First-principles data

ordered Zr0.5Ti0.5SeTe, Sc_Zr in a sheet, on 1 of 12 sublattice sites; LDA; theoretical ε(lowest unoccupied) − ε(highest occupied): 0.000 eV
MoCoGa in #216, Ir_Co, on 1 of 8 sublattice sites; PBEsol; theoretical ε(lowest unoccupied) − ε(highest occupied): 0.000 eV
Pb3Sn2S4Se in C2; HSE06; theoretical ε(lowest unoccupied) − ε(highest occupied): 0.265 eV
RuAl2 in Fddd, Pb substituting for Al, 1 in 32; r2SCAN+SOC; theoretical ε(lowest unoccupied) − ε(highest occupied): 0.000 eV
ordered Cd0.5Hg0.5S0.25Se0.75 in #156, As_S, on 1 of 4 sublattice sites; WC; theoretical ε(lowest unoccupied) − ε(highest occupied): 0.000 eV
SiO2 in #5, Sb_Si (site 4 of 4), with 25% antimony; DD-RSH-CAM; theoretical ε(lowest unoccupied) − ε(highest occupied): 5.258 eV; M_tot per cell: 1 μ_B; max. atomic spin moment m_s: 0.263 μ_B
2H β-GaSe, Bi_Se, on 1 of 16 sublattice sites; TM; theoretical ε(lowest unoccupied) − ε(highest occupied): 0.000 eV
ordered Ga0.25Al0.75As0.625Sb0.375 in #8, V_Sb^0 (site 2 of 3), supercell of 48 atoms; LDA; theoretical ε(lowest unoccupied) − ε(highest occupied): 0.000 eV
SnGe11 in #115, P_Ge (site 1 of 6), on 1 of 44 sublattice sites; r2SCAN; theoretical ε(lowest unoccupied) − ε(highest occupied): 0.000 eV
β-MoSi2 in #180, Hf_Mo, on 1 of 9 sublattice sites; BEEF-vdW; theoretical ε(lowest unoccupied) − ε(highest occupied): 0.000 eV
stannite Cu2CdSnS4 in I-42m, Si substituting for Sn, 1 in 4; PBEsol; theoretical ε(lowest unoccupied) − ε(highest occupied): 0.195 eV; theoretical maximum gap around the Fermi energy: 0.365 eV [expt.: undoped Cu2CdSnS4 (tetragonal, I-42m): band gap 1.4 eV]
ScInGaN3 in #9, V_Sc^0, supercell of 36 atoms; HISS; theoretical ε(lowest unoccupied) − ε(highest occupied): 1.659 eV; M_tot per cell: 3 μ_B; max. atomic spin moment m_s: 0.725 μ_B
ordered Sn0.8Ge0.2S0.8Se0.2 in #8, V_S^0 (site 2 of 4), supercell of 30 atoms; HSE06; theoretical ε(lowest unoccupied) − ε(highest occupied): 0.000 eV
LiFePO4 in #63; HSE06; theoretical ε(lowest unoccupied) − ε(highest occupied): 3.279 eV; max. atomic spin moment m_s: 3.576 μ_B [expt.: LiFePO4 (olivine, orthorhombic, Pnma): ordered moment 4.09 μB (for Fe, quoted from earlier work)]
Ga6NP3As2 in #1, S_P (site 1 of 3), on 1 of 6 sublattice sites; HSE06; theoretical ε(lowest unoccupied) − ε(highest occupied): 0.000 eV
In6AlSb7 in I-4m2, Ga substituting for In (site 1 of 3), 1 in 12; optPBE-vdW; theoretical ε(lowest unoccupied) − ε(highest occupied): 0.000 eV
In6P2As3Sb in #25; LDA; theoretical ε(lowest unoccupied) − ε(highest occupied): 0.000 eV
stannite Cu2ZnSiTe4 in I-42m, Cr substituting for Zn, 1 in 4; PBEsol; theoretical ε(lowest unoccupied) − ε(highest occupied): 0.000 eV
Ta6NbVC4 in #156, Vac_C^0 (site 2 of 4), supercell of 48 atoms; r2SCAN0 (remark: doubtful: the moment doesn't fit the electron count, so bands are partly filled on this k-mesh); theoretical ε(lowest unoccupied) − ε(highest occupied): 0.000 eV; M_tot per cell: 3.111 μ_B; max. atomic spin moment m_s: 1.174 μ_B
Na2AuSn3 in P63/mmc, neutral Au-on-Na antisite (6-fold site), 24-atom cell; CAM-B3LYP; theoretical ε(lowest unoccupied) − ε(highest occupied): 0.141 eV
In2GaAl4P7 in Imm2, neutral In vacancy, 28-atom cell; PBEsol; theoretical ε(lowest unoccupied) − ε(highest occupied): 0.000 eV
ordered Ge2Sb2S2.5Te2.5 in #8; HSE06; theoretical ε(lowest unoccupied) − ε(highest occupied): 0.030 eV
SrZnC2N4 in #11, S_N (site 2 of 3), on 1 of 16 sublattice sites; LDA; theoretical ε(lowest unoccupied) − ε(highest occupied): 0.227 eV
PdPt3S4 in P42/m, Bi substituting for S, 1 in 16; PBEsol; theoretical ε(lowest unoccupied) − ε(highest occupied): 0.000 eV